[vdW-DF3-opt2] monoclinic Li₂CO₃: lattice parameter a = 8.372 Å, length of lattice vector b = 4.989 Å, lattice parameter c = 6.119 Å, interaxial angle β = 114.83 ° [lab value: a = 8.345, b = 4.975, c = 6.16 Å (4 K, neutron powder diffraction, on the paper's own axes)]
[HISS] CsCl-type CsI, structure relaxed with r2SCAN+rVV10: theoretical energy gap = 5.35 eV [lab value: band gap 6.2 eV]
[LDA] perovskite ZnKF₃ (Pm3̄m): incompressibility = 96 GPa [lab value: bulk modulus 80 GPa (adiabatic)]
[PBE] UO2 (Fm-3m): V/N = 13.3 Å^3/atom [lab value: volume 13.63 Å³/atom (diffraction)]
[SCAN] B2 LuIr (Pm-3m): magnetic moment = 0.00 μB per atom
[r²SCAN] CsCl-type AgLa: modulus of elasticity in shear (isotropic) = 18.0 GPa, E_iso = 48.6 GPa, isotropic Poisson ratio ν = 0.354, elastic stiffness constant C11 = 72.8 GPa, elastic stiffness constant C12 = 46.7 GPa, elastic stiffness constant C13 = 46.7 GPa [lab value: C11 60.3 GPa (270 K, elastic constant measurement), C12 43.2 GPa (270 K, elastic constant measurement)]
[HSE06] CoTa2O6 (P42/mnm), on the r2SCAN structure (remark: on the structure from r²SCAN, of the electrons alone, at long wavelengths): refractive index = 2.20, birefringence = 0.0803
[r2SCANh] SnSr₂S₃F₂ (Pnma): theoretical smallest direct gap = 3.23 eV
[PBE] Li2WO4 (R-3): E_f = -2.30 eV atom⁻¹ [lab value: formation enthalpy -1604 kJ/mol (trigonal)]
[rVV10] zircon-type LuPO4 (I41/amd): V/N = 11.8 Å^3/atom [lab value: volume 11.45 Å³/atom (diffraction)]
[revPBE] calcite-type FeBO₃: highest zone-centre mode frequency (LO/TO splitting included) = 1238 cm⁻¹
[HSE06] ZnCs₂Ge₃Se₈ (P2₁2₁2₁): theoretical smallest direct gap = 2.47 eV [lab value: band gap 2.31 eV (orthorhombic)]
[optB86b-vdW] OsO2 (P42/mnm): V/N = 10.7 Å^3/atom [lab value: volume 10.75 Å³/atom (diffraction)]
[r2SCAN0] B1 LiF: theoretical energy gap = 13.32 eV [lab value: band gap 14.0 eV (rock-salt, approximate)]
[HSEsol] rhombohedral Sb₂Te₃: elastic stiffness constant C33 = 32.1 GPa, elastic stiffness constant C44 = 19.2 GPa, elastic stiffness constant C66 = 30.1 GPa
[vdW-DF-cx] Sn₃Y₅ (P6₃/mcm): E_f = -0.83 eV atom⁻¹ [lab value: formation enthalpy -582.4 kJ/mol (calorimetry)]
[PBE+D3] YAG (Y3Al5O12) (Ia-3d): lattice parameter a = 12.030 Å [lab value: a = 12.016 Å]
[PBEsol] face-centered cubic Pd: elastic stiffness constant C33 = 247 GPa, elastic stiffness constant C44 = 73.3 GPa, elastic stiffness constant C66 = 73.3 GPa [lab value: C44 72 GPa (cubic, single crystal, 298 K, adiabatic)]
[r2SCAN+rVV10] rhombohedral As: cohesive energy per atom = 3.06 eV atom⁻¹ [lab value: cohesive energy 2.96 eV per atom]
[HSE06+D3] MoBr₃ (Pmmn): theoretical smallest direct gap = 2.72 eV
[optB88-vdW] zinc-blende InP (F-43m): modulus of elasticity in shear (isotropic) = 30.1 GPa, E_iso = 77.4 GPa, isotropic Poisson ratio ν = 0.286, elastic stiffness constant C11 = 86.3 GPa, elastic stiffness constant C12 = 47.1 GPa, elastic stiffness constant C13 = 47.1 GPa [lab value: shear modulus 34 GPa, Young's modulus 89 GPa, Poisson's ratio 0.369 (zincblende, single crystal, 300 K, stress and transverse strain within {111} plane, from measured elastic constants, ultrasonic wave velocities), C11 101.1 GPa (zincblende, 300 K), C12 56.1 GPa (298 K)]
[CAM-B3LYP] InSmBa₂Te₅ (Cmc2₁), structure relaxed with r2SCAN+rVV10 (remark: 4f levels left out): theoretical energy gap = 3.71 eV
[HSE06] Heusler InHfPd₂: lattice parameter a = 6.554 Å [lab value: a = 6.53 Å (polycrystal, powder XRD)]
[PBE0] pyrite CoS₂: elastic stiffness constant C33 = 98.9 GPa, elastic stiffness constant C44 = 61.1 GPa, elastic stiffness constant C66 = 97.4 GPa
[SCAN] Cs2W3O9(TeO3) (P63): theoretical smallest direct gap = 3.29 eV
[HSE06+D3] beta-MgMoO4 (C2/m) (remark: D3 may have made this false): lattice parameter a = 10.206 Å, length of lattice vector b = 9.200 Å, lattice parameter c = 6.979 Å, interaxial angle β = 107.08 °
[r2SCAN+D4] PtCaO₃ (Cmcm): theoretical smallest direct gap = 1.78 eV
[r²SCAN] Rb2AgVS4 (Fddd): lattice parameter a = 5.817 Å, length of lattice vector b = 13.482 Å, lattice parameter c = 23.318 Å [lab value: a = 5.82, b = 13.359, c = 23.184 Å (diffraction, on the paper's own axes)]
[LC-ωPBE] Na2Ga2GeS6 (Fdd2), on the r2SCAN structure: theoretical energy gap = 8.94 eV [lab value: band gap 3.29 eV (orthorhombic)]
[revPBE] Li2B4O7 (I41cd): lattice parameter a = 9.649 Å, lattice parameter c = 11.207 Å [lab value: a = 9.477, c = 10.286 Å (tetragonal)]
[HSE06+D3] CaAl2Si2O7(OH)2·H2O (Cmcm): V/N = 8.7 Å^3/atom [lab value: volume 8.90 Å³/atom (diffraction)]
[SCAN] Mn₂ZnO₄ (I4₁/amd) (remark: in its own antiferromagnetic order): magnetic moment = 0.00 μB per atom